AgTaO3 [R-3c] by BLYP -> average volume per atom 12.9 Å^3/atom [experiment: AgTaO3 (R3c): volume = 12.10 Å³/atom (diffraction)]